Q: What does PBE+D3(BJ) give for As substituting for C (As(C)) in CPb₂Se₂ in I-4m2 (substituted fraction x = 1/5)?
A: The near-Fermi-level density of states (DOS, window half-width ≈ 0.4 eV) is 0.279 states/eV per atom.

Q: What does DFT-PBE give for the neutral W vacancy (V(W)) in tetragonal Si₂W (27 atoms per supercell)?
A: The near-Fermi-level density of states (DOS, window half-width ≈ 0.4 eV) is 0.169 states/eV per atom.

Task: estimate the DFT-PBEsol result for tungsten molybdenum sulfide (W₂MoS₉) in Cmmm.
Answer: mean atomic volume 27.3 Å³/atom

Task: estimate the DFT-r2SCAN result for hcp Ru in P6₃/mmc.
Answer: mean atomic volume 13.5 Å³/atom
Experiment gives it a volume of 13.55 Å³/atom (diffraction).

Task: estimate the MS2 result for Ti3Mo3C4Si2 in P3m1 (remark: doubtful: it includes the strain energy of another functional's geometry).
Answer: formation energy -0.42 eV atom⁻¹

Q: What does PET-OMat-S (machine-learned potential) give for the (010) face of Nb-Mo compound NbMo in Cmmm (18.4 Å thick layer)?
A: The surface energy per unit area is 2.38 J m-2.

Q: What does DFT-HSE06 give for the (001) surface of rock-salt ScN in Fm-3m (13.6 Å film)?
A: The ionisation energy is 4.06 eV.

Q: What does DFT-r2SCAN give for the (110) face of half-Heusler PtSbY (4.6 Å thick layer)?
A: The electron affinity (EA) is 3.23 eV.

Task: estimate the DFT-r2SCAN result for the K-Bi-Pb compound KBiPb in Imma.
Answer: average distance between Pb and its 6 nearest neighbours 3.335 angstrom

Task: estimate the DFT-PBEsol result for a neutral Fe antisite on the Al site (Fe(Al)) in bismuth iron aluminum oxide (Bi₂FeAlO₆) in R3 (40 atoms per supercell) (remark: not the ground state).
Answer: mean outward displacement of first-shell atoms from the defect site -0.010 angstrom and maximum host-atom displacement Δr_max 0.125 angstrom

Task: estimate the DFT-PBEsol result for a (001) film of Fe (about 14 Å thick, with Cu for the outermost Fe) (remark: doubtful).
Answer: E_vac − E_F 4.67 eV

Q: What does MACE-MPA-0+D3(BJ) (machine-learned potential) give for a neutral Sb vacancy (5-fold site) in Sb2Se3 in Pnma (40-atom cell, Sb-rich)?
A: The formation energy E_f is 1.76 eV.

Task: estimate the DFT-PBE result for the (11-20) face of BiNaSeTe in R3m (4.4 Å thick layer).
Answer: ionisation energy 4.84 eV

Q: What does DFT-PBE give for the (110) face of tin sulfide (SnS₂) in I-42d (10.2 Å thick layer)?
A: The computed VBM–CBM gap is 1.54 eV.
Measurements on bulk SnS2 (hexagonal, P-3m1) find a band gap of 2.3 eV.

Task: estimate the DFT-PBE result for the (100) face of S₂Se₂TeZn₅ in I-4m2 (6.1 Å thick layer).
Answer: electron affinity (EA) 3.74 eV

Q: What does DFT-PBEsol give for yttrium scandium gallium nitride (YSc₃GaN₅) in P1?
A: The mean atomic volume is 11.6 Å³/atom.

Q: What does DFT-PBEsol give for the (11-20) surface of Sn2Si3C4Ge in R3m (3.4 Å film)?
A: The computed VBM–CBM gap is 0.77 eV.

Task: estimate the revTPSS result for the neutral S vacancy (V(S)) in lautite (AsCuS) in Pnma (24 atoms per supercell).
Answer: near-Fermi-level density of states (DOS, window half-width ≈ 0.4 eV) 0.102 states/eV per atom

Task: estimate the WC result for the (11-20) surface of Ge3Sn in P3m1 (6.2 Å film, hydrogen-capped).
Answer: electron affinity (EA) 3.04 eV

Task: estimate the RPBE result for neutral interstitial Li (Liᵢ) in tin oxide (SnO₂) in I4/m (supercell of 36 atoms, under oxygen-rich conditions) (remark: doubtful: it includes the strain energy of another functional's geometry).
Answer: formation energy E_f -1.89 eV

Q: What does DFT-PBE give for calcium tantalum oxide (CaTa₂O₆) in P4₂/mnm?
A: The unit-cell parameter a is 4.914 angstrom, the unit-cell parameter c is 9.632 angstrom, the ρ is 7.112 g cm⁻³, the average nearest-neighbor distance is 2.036 angstrom and the minimum distance between any two atoms is 2.005 angstrom.

Task: estimate the DFT-PBE result for BrClInTl in P4mm.
Answer: unit-cell parameter a 3.968 angstrom, unit-cell parameter c 8.006 angstrom, ρ 5.724 g cm⁻³, average nearest-neighbor distance 3.276 angstrom and average distance between Cl and its 14 nearest neighbours 3.654 angstrom

Q: What does DFT-PBEsol give for a (010) film of NiCu5 (about 11 Å thick)?
A: The unit-cell parameter a is 3.532 angstrom, the lattice constant b is 3.561 angstrom, the average nearest-neighbor distance is 2.471 angstrom and the thickness t measured between outermost atomic centres is 8.758 angstrom.

Q: What does PW91 give for Te substituting for As (Te(As)) (site 3 of 3) in Al₅As₃P₂ in Cm (substituted fraction x = 1/9) (remark: doubtful: it includes the strain energy of another functional's geometry)?
A: The substitution energy E_sub is 1.36 eV.

Task: estimate the DFT-PBE result for the neutral C vacancy (V(C)) (site 1 of 5) in hafnium tantalum tungsten carbide (HfTa₃WC₅) in Cm (30 atoms per supercell).
Answer: mean outward displacement of first-shell atoms from the defect site 0.101 angstrom and maximum host-atom displacement Δr_max 0.148 angstrom

Task: estimate the DFT-PBEsol result for YThNi4B4C2 in Cmmm.
Answer: formation energy -0.54 eV atom⁻¹

Q: What does DFT-PBEsol give for indium aluminum gallium arsenide (InAl₃Ga₂As₆) in P3m1?
A: The energy relative to the composition-weighted average of InGa₅As₆ and InAl₅As₆ in their P3m1 forms is 1.372 meV/atom.

Q: What does PBE+D3(BJ) give for a nanosheet of Hg₂IP in R3m (3 ML) (remark: doubtful)?
A: The E_vac − E_F is 3.63 eV.

Q: What does PBE+D3(BJ) give for As substituting for S (As(S)) (next to 3 Ta) in MoS₂Se₂Ta in P3m1 (substituted fraction x = 1/8)?
A: The near-Fermi-level density of states (DOS, window half-width ≈ 0.4 eV) is 0.377 states/eV per atom.

Task: estimate the DFT-PBE result for Cl substituting for O (next to 1 Fe and 3 In) in In2MnFeO6 in P-6m2 (16.7% Cl) (remark: not the ground state; doubtful).
Answer: unit-cell parameter a 3.411 angstrom, unit-cell parameter c 14.85 angstrom and per-atom volume change ΔV/V_0 23.47 %

Task: estimate the PBEsol+D3 result for the (110) face of zinc-blende GaP in F-43m (7.7 Å thick layer).
Answer: ionisation energy 5.37 eV
Experimentally, the (110) surface of GaP (F-43m) has an ionisation energy of 6.01 eV ((110) face).

Task: estimate the DFT (LDA) result for the (001) face of Hf-Cd compound Hf₂Cd in I4/mmm (13.7 Å thick layer) (remark: doubtful: it includes the strain energy of another functional's geometry).
Answer: surface energy per unit area 2.73 J m-2